Computed values

a monoclinic Rb3Hg4Bi2(100) slab (C2/m) was studied in PBEsol, where its surface energy equals 0.31 J/m2.
Within r²SCAN, orthorhombic VTe5 (Cmcm) is found to have a density of 5.72 g/cm³, an energy above competing phases of 61 meV/atom, a cohesive energy of 2.88 eV/atom and a states at Fermi level of 0.12 per eV per atom.
monoclinic BiInS3 (P2_1/m) was studied in GW (G₀W₀@HSE06), where its calculated band gap equals 2.17 eV. As measured, BiInS3 (Pnma) has a band gap of 1.3 eV (film, 500 nm, optical absorption).
RbLi2Sb (Pmmn) was studied in the RPA on formation and cohesion (on r2SCAN's orbitals), where its formation energy by the RPA equals -0.687 eV per atom.
Within r²SCAN, a rhombohedral BaHf(BO3)2(0001) slab (R-3c) (remark: may be polar) is found to have a surface energy of 1.80 J/m2.
Mg2BN2Cl (C2/c) was studied in r²SCAN, where its bulk modulus equals 74 GPa.
NbCu2 (P6/mmm) was studied in derived from VASP (r2SCAN) and from the RPA on formation and cohesion (on r2SCAN's orbitals), where its disagreement between the RPA's formation energy and the functional's equals 0.001 eV per atom.
Within r²SCAN, Mn2FeB2 (P4/mbm) is found to have a density of 6.96 g/cm³, an energy above competing phases of 35 meV/atom, a cohesive energy of 5.03 eV/atom and a states at Fermi level of 0.52 per eV per atom.
Within HSE06, YBiO3 (R3c) is found to have a volume of 16.4 Å³/atom.
Within r²SCAN, tetragonal HgBeS2 (I-42d) is found to have a formation energy of -0.69 eV/atom.
Within r²SCAN, β-Al2TiO5 is found to have a net magnetic moment of 0.00 μB/atom.
Within r2SCAN0, alpha-cristobalite SiO2 is found to have a formation energy of -3.10 eV/atom. Measurements on it find a formation enthalpy of -909 kJ/mol (α-cristobalite, 298 K).
Within r²SCAN, tetragonal BaAl2H8 (P4/mnc) is found to have a mean energy to give off all its H2 of 0.62 eV per molecule and a mass that it can give off as H2 of 4.05 %.
monoclinic AgMnAs2O7 (P2_1/c) was studied in r2SCAN+U, where its volume equals 13.0 Å³/atom.
a monoclinic Sb4As2Se3(20-1) slab (C2/m) was studied in r2SCAN+rVV10, where its surface energy equals 0.30 J/m2.
tetragonal Al2SiTe (I-42d) was studied in r²SCAN, where its bulk modulus equals 58 GPa.